Calculated properties

HSE06 run on hexagonal-diamond germanium (P6_3/mmc), (0001)-plane biaxial strain: +1.2% finished: computed minimum direct energy gap = 0.176 eV
rev-vdW-DF2 run on GeMo3C3Sn (P3m1) (remark: doubtful: it includes the strain energy of another functional's geometry) finished: enthalpy of formation = 0.35 eV/atom
MACE-MPA-0 (machine-learned potential) run on indium(II) sulfide (InS), isolated sheet (remark: without LO-TO splitting) finished: highest-frequency Γ mode without LO–TO splitting = 283 cm^-1
LDA run on Pb5Se2Te3 (C2/m), +1% biaxial strain in the (001) plane (remark: doubtful: the gap is so narrow that the bands may be inverted) finished: CBM effective mass = 0.11 m_0
PBE+D3(BJ) run on tetragonal PbCuPF (P4/mmm) finished: average DOS within approximately ±0.2 eV of the Fermi level = 0.198 states/eV per atom, ⟨vF⟩ = 10.25 10⁵ m/s
LAK run on orthorhombic Al2ZrO5 (Cmcm), (001)-plane biaxial strain: +1% finished: hole effective mass (harmonic mean over directions) = 1.163 m_0
r²SCAN run on hexagonal Ti2InN (P6_3/mmc), ε_[0001] = -1.5%, uniaxial finished: average DOS within approximately ±0.2 eV of the Fermi level = 0.574 states/eV per atom, strain energy Es = 2.042 meV per atom, σ_uniaxial (tensile > 0) = -2.711 GPa
PBEsol run on monoclinic Ag2In2Si (Cm), at 16 gigapascals finished: cell length a = 9.232 Å, unit-cell parameter b = 3.989 Å, c = 6.482 Å, ρ = 9.402 g cm⁻³, average distance from each atom to its closest neighbor = 2.783 Å, distance from indium to the closest atom in its first coordination shell = 2.797 Å
PBEsol run on rhombohedral YLuSe2F2 (R-3m), (0001)-plane biaxial strain: +0.8% finished: cell volume per atom = 20.4 Å³/atom
PW91 run on B2 CoGa finished: average DOS within approximately ±0.2 eV of the Fermi level = 0.628 states/eV per atom, ⟨vF⟩ = 2.520 10⁵ m/s
PBE run on cubic Fe3Sb (Pm-3m) finished: average DOS within approximately ±0.2 eV of the Fermi level = 0.861 states/eV per atom, ⟨vF⟩ = 3.204 10⁵ m/s, near-EF spin polarization = -40.66 %, maximum local spin moment = 2.501 Bohr magnetons
PBE run on hexagonal V5BGe3 (P6_3/mcm) finished: cell length a = 7.351 Å, c = 4.942 Å
MACE-MPA-0 (machine-learned potential) run on orthorhombic ordered CdS0.75Se0.25 (Pmm2), (001)-plane biaxial strain: +1.6% finished: softest optical mode frequency at q = 0 (negative if unstable) = 39.87 cm^-1
AM05 run on monoclinic Ga2AlSb3 (Cm), Cm-ordered (remark: doubtful: it includes the strain energy of another functional's geometry) finished: ΔE relative to the Cc configuration = -0.288 meV per atom
PBEsol run on orthorhombic Ca2Mg2OF6 (Pmmn) finished: computed minimum direct energy gap = 4.619 eV
GW (G₀W₀@PBEsol) run on trigonal Cu2AlGaO4 (P-3m1), (0001)-plane biaxial strain: -3% finished: computed minimum direct energy gap = 3.355 eV
PET-OMat-S (machine-learned potential) run on Ba2Hf2O5S (Pmmm), at 12 GPa finished: cell volume per atom = 15.4 Å³/atom
PBE run on tetragonal BaPd2P2 (I4/mmm), initialized in the I4/mmm phase finished: average DOS within approximately ±0.2 eV of the Fermi level = 0.416 states/eV per atom, structural energy difference relative to the P4/mmm form = 63.81 meV per atom
PBE run on tetragonal SrNi2As2 (I4/mmm), (001)-plane biaxial strain: -1.2% finished: cell length a = 4.108 Å, c = 10.86 Å, ρ = 6.431 g cm⁻³, average distance from each atom to its closest neighbor = 2.553 Å, distance from nickel to the closest atom in its first coordination shell = 2.370 Å, first-shell Ni bond distance (max.) = 2.370 Å [experiment: unstrained SrNi2As2 (ThCr2Si2-type collapsed tetragonal, I4/mmm): a = 4.148, c = 10.231 Å (single crystal, 300 K, single-crystal XRD)]
PBE run on trigonal PbCdS2 (P3m1), at 3 gigapascals finished: cell volume per atom = 28.7 Å³/atom
PBEsol run on wurtzite MgO (P63mc), +2.4% uniaxial strain along [0001], other dimensions held finished: strain energy Es = 2.431 meV per atom, σ_uniaxial (tensile > 0) = 2.844 GPa
PBE run on SnO2 (P6222) finished: cell volume per atom = 23.2 Å³/atom [experiment: SnO2 (P42/mnm): volume = 11.92 Å³/atom (diffraction)]
vdW-DF-C09 run on monoclinic Pt2Ni6GeSi3 (Pm) (remark: doubtful: the average over energy may be far from the value at the Fermi level itself, and can even change the other way) finished: average DOS within approximately ±0.4 eV of the Fermi level = 0.379 states/eV per atom
PBEsol run on trigonal CSi2 (P-3m1) finished: cell volume per atom = 14.9 Å³/atom